DFT results

Crystal, Symmetry, Case, Theory, Remark, Result, observed
Y5Ta2O12, C2/m, -, PBEsol, -, shear modulus (Hill average) 72.23 GPa; Young's modulus (Hill average) 188.9 GPa; highest zone-centre vibration of the computed cell 759.7 cm⁻¹; Poisson's ratio (Hill average) 0.308; longitudinal speed of sound in a polycrystal 6.270 km/s; transverse speed of sound in a polycrystal 3.304 km/s, -
TiPtNi2, Cmcm, -, LDA, -, density of states within about 0.2 eV of the Fermi level 0.292 states/eV per atom, -
Mg3CdZn4S8, P3m1, -, PBEsol, -, elastic constant C13 43.93 GPa; elastic constant C33 118.9 GPa; elastic constant C44 19.19 GPa; Poisson's ratio (Hill average) 0.341; longitudinal speed of sound in a polycrystal 5.334 km/s; transverse speed of sound in a polycrystal 2.622 km/s, -
SrPtZn, P4/nmm, -, PBEsol, -, bulk modulus 62 GPa, -
Si2C3, C2/m, -, mBJ, -, theoretical band gap 1.8 eV, -
ordered NbAs0.125P0.875, Cmm2, at a pressure of 6 GPa, r2SCAN, -, theoretical band gap 0.0 eV, -
CoAuCu, P3m1, ε_biax = +1% in the (11-20) plane, PBEsol, -, magnetic moment 0.6 μB per atom, -
Y6InGa2P3, C2/m, -, PET-OMat-S (machine-learned potential), -, bulk modulus 62 GPa, -
Y3InO6, R3, -, HSE06, -, theoretical band gap 5.3 eV, "Y1.5In0.5O3 (alloy, Ia-3): band gap 4.7 eV (film, UV-vis transmission)"
Ba2Sr3Pd, Immm, ε_biax = -0.8% in the (001) plane, PET-OMAD-S (machine-learned potential), without LO-TO splitting, highest zone-center phonon 143 cm⁻¹, -
Lu2SSe2, Immm, -, LDA, without LO-TO splitting, highest zone-center phonon 286 cm⁻¹, -
Ti2Pt3, C2/m, -, EAM (force field), without LO-TO splitting, highest zone-center phonon 284 cm⁻¹, -
Si5CGe4, I-4m2, -, GFN1-xTB (tight binding), without LO-TO splitting, highest zone-center phonon 428 cm⁻¹, -
AgCdAlS3, Cm, -, PBEsol, doubtful, mean electronic relative permittivity 6.389; long-wavelength refractive index (mean over directions) 2.528, -
Cd2Hg3S3Se2, Imm2, -, PBEsol, -, shear modulus (Hill average) 15.37 GPa; Young's modulus (Hill average) 42.30 GPa; Poisson's ratio (Hill average) 0.376; longitudinal speed of sound in a polycrystal 3.373 km/s; transverse speed of sound in a polycrystal 1.505 km/s; elastic Debye temperature 169.7 K, -
Pd2RhAl, P4/mmm, -, HISS, -, elastic constant C13 172.2 GPa; elastic constant C33 265.2 GPa; elastic constant C44 86.08 GPa; Poisson's ratio (Hill average) 0.361; longitudinal speed of sound in a polycrystal 5.306 km/s; transverse speed of sound in a polycrystal 2.476 km/s, -
SrCu2O3, Cmmm, -, SevenNet-l3i5 (machine-learned potential), -, volume 14 Å³ per atom, -
B2CSe, I-42d, -, PBEsol, doubtful, mean electronic relative permittivity 8.774; long-wavelength refractive index (mean over directions) 2.962, -
Mg4TeSe3, Pm-3m, +2% biaxial strain in the (111) plane, PBEsol, -, theoretical band gap 1.0 eV, -
Ba2In2O5, P21/c, on the lattice of Ba2Bi2O5, HSE06, -, theoretical smallest direct gap 2.356 eV, "Ba2In2O5 (Ima2): optical gap 2.94 eV (at an unstated temperature, by diffuse reflectance spectroscopy, on a polycrystal)"
CuMgZnAlTe4, I-4, -, PBEsol, -, bulk modulus 49 GPa, -
CaCdSe2, R-3m, -, PET-OMat-S+D3(BJ) (machine-learned potential), -, volume 24 Å³ per atom, -
WNbRuNi, P-1, -, LDA, "doubtful: the average over energy may be far from the value at the Fermi level itself, and can even change the other way", density of states within about 0.4 eV of the Fermi level 0.770 states/eV per atom, -
Nb6CN5, P-3m1, -, PBEsol, -, volume 11 Å³ per atom, -
NbCu4, I4/m, -, PBEsol, -, theoretical band gap 0.0 eV, -
MgGeAs2, Pna21, -, PET-OMat-S (machine-learned potential), -, bulk modulus 51 GPa, -
NaLi2BiBr6, R-3, ε_biax = +1.5% in the (0001) plane, r2SCAN+SOC, -, "energy relative to the unstrained cell 1.578 meV/atom; mean in-plane stress, positive in tension 0.561 GPa", -
Mg5ZnO6, P-3m1, "biaxially strained by +2.25% in the (0001) plane, cell otherwise fixed", PET-OMat-S (machine-learned potential), -, "energy relative to the unstrained cell 11.37 meV/atom; mean in-plane stress, positive in tension 7.918 GPa", -
MoRh2, Cmcm, -, r2SCAN, -, formation energy -0.2 eV per atom, -
ordered ZrAs0.5P0.5, R3m, -, PBEsol, -, density of states within about 0.2 eV of the Fermi level 0.187 states/eV per atom; mean Fermi velocity 3.466 10⁵ m/s; shear modulus (Hill average) 81.56 GPa; Young's modulus (Hill average) 204.4 GPa; elastic constant C11 217.5 GPa; elastic constant C12 80.14 GPa, -
Pt4Se3S5, P3m1, -, rVV10, without LO-TO splitting, highest zone-center phonon 311 cm⁻¹, -
SnSi6C, P-42m, -2.4% biaxial strain in the (001) plane, r2SCAN, -, volume 18 Å³ per atom, -